According to HSE06, a substitutional tantalum impurity at the vanadium site in vanadium molybdenum nitride VMoN2 [#187] (1/9 substitution) (remark: doubtful: it includes the strain energy of another functional's geometry) has a substitution energy of 0.39 eV.

According to PBEsol+DMFT, the hafnium tantalum molybdenum carbide HfTa2MoC4 [#119] has a largest paramagnetic-state d-shell local moment at long times of 0.183 μB and an instantaneous d-shell moment (maximum over sites) of 1.744 μB.

At the r2SCAN level, a neutral missing silicon atom in calcium nickel silicide CaNi3Si2 [#191] (36-atom supercell, elemental reference states) shows a formation enthalpy of 2.04 eV.

At the LDA level, a two-dimensional (2D) nanosheet of hafnium disulfide (HfS2) [#166] (3 ML) shows an ionization potential (IP) of 6.51 eV.

At the rVV10 level, a sheet of Hf2VS4Te2 [C2/m] (2 layers) shows an average nearest-neighbor distance of 2.577 angstrom, a geometric thickness (center to center of the outermost atoms) of 10.43 angstrom and a mean interlayer spacing ⟨d⟩ of 6.636 angstrom.

At the r2SCAN level, ordered CuGa0.75Al0.25O2 [#10] shows a lattice parameter along the a axis of 5.090 angstrom, a lattice parameter b of 2.935 angstrom and a lattice parameter c of 11.40 angstrom.

At the PBEsol level, the (110) surface of intermetallic MgTaPt2 [#123] (10.1 Å thick) (remark: doubtful) shows a density of states N(E) averaged over approximately EF ± 0.2 eV of 0.613 states/eV per atom.

According to rMS-RPBEl, a neutral missing fluorine atom (4-fold site) in iron silver fluoride FeAg3F7 [#65] (33 atoms per supercell) (remark: not the ground state) has a total magnetization of the cell of 13 μB and a maximum site-projected spin moment of 4.223 μB.

At the r2SCAN-L level, a substitutional selenium impurity at the oxygen site in barium hafnium niobium oxide Ba2HfNbO6 [#139] (1/18 substitution) shows a density of states N(E) averaged over approximately EF ± 0.4 eV of 0.279 states/eV per atom.

According to r2SCAN, HfZr2CN2 [#139] has a density of states N(E) averaged over approximately EF ± 0.4 eV of 0.245 states/eV per atom.

At the PET-OMAD-S (machine-learned potential) level, a substitutional cadmium impurity at the tin site in intermetallic Ti6PtSn2 [#189] (1/6 substitution) shows a substitution energy of 1.45 eV.

At the LDA level, a neutral missing indium atom (site 4 of 5) in In5AlAs2Sb4 [#6] (24 atoms per supercell) shows a calculated highest occupied to lowest unoccupied eigenvalue gap of 0.000 eV.

According to HSE06, the (010) surface of silver palladium fluoride Ag2PdF4 [#14] (8.7 Å thick) (remark: doubtful: it includes the strain energy of another functional's geometry) has a surface energy γ of 0.22 J/m2.

At the r2SCAN level, intermetallic BaPt2Zn4 [#136] shows a lattice parameter along the a axis of 7.955 angstrom, a lattice parameter c of 4.083 angstrom, a calculated density of 10.14 g/cm^3, an average nearest-neighbor distance of 2.674 angstrom and a shortest interatomic distance of 2.607 angstrom.

Experiment gives Cu2SnS3 (Cc) an ionisation energy of 5.18 eV (powder, photoemission yield spectroscopy). At the HSE06 level, the (010) surface of dicopper tin trisulfide (Cu2SnS3) [#44] (11.4 Å thick) shows an ionization potential (IP) of 5.39 eV.

According to LDA, Ag substituting for Zn in CaAu2Zn2Ga2 [R-3m] (1 in 8) has a density of states N(E) averaged over approximately EF ± 0.4 eV of 0.356 states/eV per atom.

According to PBEsol, the (0001) surface of molybdenum indium sulfide Mo3InS3 [#176] (8.8 Å thick) has an E_vac − EF of 4.48 eV.

According to HSE06, a neutral N vacancy (site 5 of 6) in In5GaN6 [Cm] (36-atom cell) has a calculated largest eigenvalue gap in the neighborhood of the Fermi level of 1.586 eV and a calculated highest occupied to lowest unoccupied eigenvalue gap of 0.000 eV.

According to r2SCAN+SOC, a substitutional copper impurity at the zinc site in intermetallic ScAuZnIn [#216] (1/8 substitution) has a density of states N(E) averaged over approximately EF ± 0.4 eV of 0.297 states/eV per atom.

At the HSE06 level, MnGeCl4 [#12] shows a net magnetic moment μ of 0.83 μB per atom.

According to PET-OMat-S (machine-learned potential), Hf3NbC2Si2 [#156] has a volume of 15.2 Å3/atom.

According to PBEsol, Hf2ZrC2N [#164] has a volume of 12.2 Å3/atom.

At the MACE-MPA-0 (machine-learned potential) level, orthorhombic yttrium indium oxide shows a formation enthalpy of -2.67 eV/atom.

At the HSEsol level, the calcium lanthanum iron oxide CaLaFe2O6 [#155] shows a maximum site-projected spin moment of 3.896 μB.